Computed values

| Formula | Symmetry | Case | measured | Method | Result |
|---|---|---|---|---|---|
| trigonal Rh₃CoGa₂ | P3̄m1 | - | - | r2SCAN | energy of formation -0.52 eV per atom |
| orthorhombic Cd₄Al | Immm | - | - | PET-OMAD-S (machine-learned potential) | bulk modulus 56 GPa |
| cubic Li₃Tl | Fm3̄m | (111) biaxial strain, ε = -0.5% | unstrained Li3Tl (Fm-3m): volume 18.55 Å³/atom (diffraction) | MS1 | volume 17.7 Å³ per atom |
| tetragonal Zr₃HfO₈ | I4̄2m | - | - | HSE06 | theoretical smallest direct gap 5.882 eV |